Simulation summary

Pb3CdS4 [Pmmm], +1% biaxial strain in the (001) plane by revPBE => mean atomic volume 26.6 Å³/atom
Pb2ZrTiO6 [P4mm], +0.75% uniaxial strain along [100] by PET-OMAD-S+D3(BJ) (machine-learned potential) => mean atomic volume 13.1 Å³/atom
LiV2O4 [P2_1/m], -4.5% uniaxial deformation along [001] by SevenNet-l3i5 (machine-learned potential) => mean atomic volume 11.4 Å³/atom; vs experiment: unstrained LiV2O4 (Fd-3m): volume = 10.00 Å³/atom (295 K, diffraction)
SrPbNb2O6 [I-42m] by DFT-PBE => mean atomic volume 13.5 Å³/atom
Ga3AlP2As2 [Pm], -0.8% equibiaxial strain in (001) by DFT-PBE => mean atomic volume 22.0 Å³/atom
β-cobalt, -0.5% uniaxial deformation along [110] by DFT-PBEsol => mean atomic volume 10.4 Å³/atom; vs experiment: unstrained Co (Fm-3m): volume = 11.13 Å³/atom (291 K, diffraction)
LiMgPdSn [F-43m] by DFT-PBE => mean atomic volume 17.3 Å³/atom; vs experiment: volume = 16.54 Å³/atom (diffraction)
GeSiCSn [P3m1] by PET-OMat-S (machine-learned potential) => mean atomic volume 19.0 Å³/atom
zinc telluride, -1.5% uniaxial deformation along [110] by Stillinger-Weber (force field) => mean atomic volume 28.2 Å³/atom; vs experiment: unstrained ZnTe (F-43m): volume = 28.08 Å³/atom (diffraction)
KFeSSe [Cc] by DFT-PBE (remark: not the ground state) => mean atomic volume 26.2 Å³/atom
TiRuO4 [Cmmm], +3% biaxial strain in the (100) plane by DFT-PBE => mean atomic volume 11.3 Å³/atom
KCo2In9 [P6/mmm], P = 1 GPa by DFT-r2SCAN => mean atomic volume 23.0 Å³/atom; vs experiment: KCo2In9 (P6/mmm) at ambient pressure: volume = 23.63 Å³/atom (293 K, diffraction)
indium(III) arsenide by DFT-r2SCAN => mean atomic volume 28.5 Å³/atom; vs experiment: volume = 27.79 Å³/atom (diffraction)
indium monotelluride [P6_3/mmc] by PET-OMat-S+D3(BJ) (machine-learned potential) => mean atomic volume 35.4 Å³/atom; vs experiment: InTe (Fm-3m): volume = 29.22 Å³/atom (diffraction)
TaHfSi [P3_212] by PET-OMat-S (machine-learned potential) => mean atomic volume 17.8 Å³/atom
FeCoPtNi [Pmmm], +0.8% equibiaxial strain in (001) by SevenNet-l3i5 (machine-learned potential) => mean atomic volume 12.4 Å³/atom
FeB-type zirconium monosilicide, -1.5% equibiaxial strain in (010) by DFT-PBE => mean atomic volume 17.4 Å³/atom; vs experiment: unstrained ZrSi (Pnma): volume = 17.41 Å³/atom (diffraction)
ordered Ga0.75In0.25P [P3m1] by PET-MAD-S 1.6+D3(BJ) (machine-learned potential) => mean atomic volume 21.3 Å³/atom
niobium dioxide [I4_1/a] by MACE-MPA-0 (machine-learned potential) => mean atomic volume 12.2 Å³/atom
2H-aluminium phosphide, P = 1.5 GPa by r²SCAN+D3(BJ) => mean atomic volume 20.0 Å³/atom
ordered Ge1.5Si1.5N4 [P-6], +1% equibiaxial strain in (0001) by DFT-PBEsol => mean atomic volume 11.5 Å³/atom
In2NP [R3m] by PET-OMAD-S (machine-learned potential) => mean atomic volume 20.2 Å³/atom
VCuBr2F [P2/m] by DFT (LDA) => mean atomic volume 18.8 Å³/atom
ordered Sc0.5In0.5N [R-3m] by DFT-PBE => mean atomic volume 12.3 Å³/atom
Si11C [Pm], +0.5% equibiaxial strain in (001) by GFN1-xTB (tight binding) => mean atomic volume 20.1 Å³/atom
CoZnO2 [P3m1], ferromagnetically ordered by DFT-PBE => mean atomic volume 12.3 Å³/atom
Hf2PtNiGe2 [P-4m2] by PET-MAD-S 1.6 (machine-learned potential) => mean atomic volume 17.8 Å³/atom
kyanite (Al2SiO5) by PET-MAD-S 1.6+D3(BJ) (machine-learned potential) => mean atomic volume 9.1 Å³/atom; vs experiment: volume = 9.17 Å³/atom (diffraction)
Ni3Pb2S2 [R-3m] by DFT-PBEsol => mean atomic volume 17.2 Å³/atom; vs experiment: volume = 17.51 Å³/atom (diffraction)
AgGaSn2O6 [R3] by SevenNet-0 (machine-learned potential) => mean atomic volume 12.3 Å³/atom
HgZnSSe [R3m] by DFT-PBE => mean atomic volume 25.2 Å³/atom
CsBa2PI2 [P-6m2] by LAK => mean atomic volume 45.5 Å³/atom